Benchmark for monoclinic Pr2SiO4Te

Volume: calculated: r2SCAN meta-GGA 17.75 Å³/atom | lab: 17.40 Å³/atom (diffraction)